First-principles data

formula, space group, case, functional, remark, result, lab value
(021) orthorhombic NbTe5 surface, Cmcm, -, r2SCAN+rVV10, -, surface energy per unit area 0.26 J/m2, -
rhombohedral Ca3Al2O6, R-3, -, DFT (r2SCAN), -, calculated density 2.99 g/cm3; signed distance to the hull of all other phases (positive above) 48 meV atom⁻¹; cohesive energy of the solid 6.01 eV/atom, Ca3Al2O6 (Pa-3): density 3.038 g/cm³
monoclinic Zr2NiAs, P21/m, -, "r2SCAN+rVV10, with independent particles", -, extinction coefficient k of the film at 193 nm 2.21; n_film(193 nm) 1.80, -
MgAl2Si2, P-3m1, -, time-dependent r2SCAN, -, main EELS peak energy (TDDFT) 15.3 eV, -
rhombohedral LiSn4S8, R-3m, -, r2SCAN+rVV10, -, volume 22.4 Å3/atom, -
tetragonal AgCuZnSiTe4, I-4, -, r2SCAN+rVV10, -, magnetic moment per atom 0.00 μ_B/atom, -
cubic SrNd2O4, Fd-3m, -, DFT (r2SCAN), 4f moments left out, magnetic moment per atom 0.00 μ_B/atom, -
Mg4TeSe2S, I-42m, temperature: 300, DFT (r2SCAN), -, "maximum directional lattice thermal conductivity at room temperature from the Boltzmann transport equation with r2SCAN 11.21 W/m-K; κ_L (avg., isotopically pure, 300 K, r2SCAN-BTE) 11.67 W/m-K; τ_4ph⁻¹/τ_tot⁻¹ for heat-carrying modes (r2SCAN-BTE, T = 300 K) 10.2 %; r2SCAN BTE mean free path Λ_50 at 50% thermal conductivity accumulation at room temperature 150.6 nm; κ_ph,a (300 K, r2SCAN BTE) 11.21 W/m-K; κ_lat,b (300 K, BTE, r2SCAN) 11.21 W/m-K", -
orthorhombic Sc3AuO, Imma, temperature: 300, r2SCAN+rVV10, -, "τ_4ph⁻¹/τ_tot⁻¹ for heat-carrying modes (r2SCAN-BTE, T = 300 K) 6.5 %; r2SCAN BTE mean free path Λ_50 at 50% thermal conductivity accumulation at room temperature 25.9 nm", -
tetragonal Sc2MoO6, P42/mnm, -, Boltzmann equation in the hybrid HSE06, -, "relative coherence contribution to the lattice thermal conductivity at room temperature (BTE, HSE06) 17.52 %; HSE06 Boltzmann-transport lattice thermal conductivity anisotropy (highest/lowest direction) at room temperature 1.01; phonon thermal conductivity κ_ph at room temperature in the direction of poorest heat conduction, calculated with HSE06 5.05 W/m-K; average phonon linewidth-to-frequency ratio at room temperature from the Boltzmann transport equation with HSE06 5.50 %; orientationally averaged κ_ph at room temperature from the BTE with HSE06 force constants 5.07 W/m-K", -
monoclinic double perovskite Sr2YNbO6, -, -, r2SCAN+rVV10, -, theoretical band gap 3.85 eV, "band gap 3.9 eV (powder, diffuse reflectance)"
monoclinic SrWN3, C2/m, "temperature: 300, grain: 20", DFT (r2SCAN), -, "maximum directional lattice thermal conductivity at room temperature from the Boltzmann transport equation with r2SCAN 11.10 W/m-K; κ_L (avg., isotopically pure, 300 K, r2SCAN-BTE) 7.96 W/m-K; τ_4ph⁻¹/τ_tot⁻¹ for heat-carrying modes (r2SCAN-BTE, T = 300 K) 4.8 %; r2SCAN BTE mean free path Λ_50 at 50% thermal conductivity accumulation at room temperature 39.8 nm; κ_ph,a (300 K, r2SCAN BTE) 5.18 W/m-K; κ_lat,b (300 K, BTE, r2SCAN) 11.10 W/m-K", -
NaGaW2O8, C2/c, -, hybrid DFT (HSE06), -, volume 15.0 Å3/atom, -
rhombohedral HgGa2Se2, R-3m, -, rev-vdW-DF2, -, volume 27.4 Å3/atom, -
cubic HfCu4Cd, F-43m, -, DFT (r2SCAN), -, λ⟨ω²⟩ (r2SCAN) 19 meV²; Allen-Dynes logarithmic average frequency ω_ln calculated with the r2SCAN functional 13.9 meV, -
tetragonal Sc2SiTe, I41/amd, -, hybrid DFT (HSE06), -, theoretical band gap 0.00 eV, -
(111) orthorhombic MnB surface, Cmcm, -, DFT (r2SCAN), -, electron work function 4.84 eV, -
monoclinic Li2GeS3, Cc, -, r2SCAN+rVV10, -, volume 20.0 Å3/atom, -
orthorhombic ZnSnN2, Pna21, -, phonons at Γ and the response to a field (r2SCAN), -, static dielectric constant used in AMSET 12.6; effective POP energy 72 meV, -
monoclinic Ga2Al4O9, C2/m, -, r2SCANh, -, total (electronic + ionic) dielectric constant 8.9, -
orthorhombic LaMoO3, Pnma, temperature: 300, Boltzmann equation in r2SCAN+U, without scattering by spins, "κ_l,avg at room temperature from r²SCAN+U 5.20 W/m-K; smallest principal value of the lattice thermal conductivity tensor at room temperature from the Boltzmann transport equation with r²SCAN+U 5.02 W/m-K; lattice thermal conductivity anisotropy κ_max/κ_min at room temperature (r2SCAN+U, BTE) 1.08", -
cubic ordered In0.125Ga0.875As, F-43m, -, "AMSET without the carriers' screening of phonons (r2SCAN's bands fitted to HSE06's, with spin-orbit coupling)", -, "relative contribution of polar optical phonons to hole scattering in the pure crystal at 600 K 84 %; p-type power factor anisotropy at 600 K (AMSET, best-axis peak over worst-axis value at the same doping) 1.0; maximum p-type power factor along the best axis at 600 K from AMSET 39.0 μW/(cm K²); AMSET-predicted p-type electrical conductivity at a carrier density of 10¹⁹ cm⁻³ and T = 600 K 114 S/cm; μ_p from AMSET at 600 K and 10¹⁹ holes/cm³ 71 cm²/Vs", -
cubic Ca3Ga2Ge3O12, Ia-3d, -, "HSE06, on the structure from r2SCAN", -, ion-clamped dielectric constant from the HSE06 hybrid functional 3.35, -
rhombohedral Bi2SeS2, R-3m, -, "AMSET without the carriers' screening of phonons (r2SCAN's bands fitted to HSE06's, with spin-orbit coupling)", -, "AMSET hole drift mobility at T = 600 K 6 cm²/Vs; maximum p-type power factor at 600 K from AMSET 15.5 μW/(cm K²); p-type Seebeck coefficient S (10¹⁹ cm⁻³, 600 K, AMSET) 511 uV/K; figure of merit zT at 600 K and optimal hole doping, using an assumed value of κ_l 0.65; AMSET hole mobility along the second-best axis at 600 K 6 cm²/Vs; polar optical phonon scattering rate of holes in the pure crystal at 600 K 284.2 per ps", -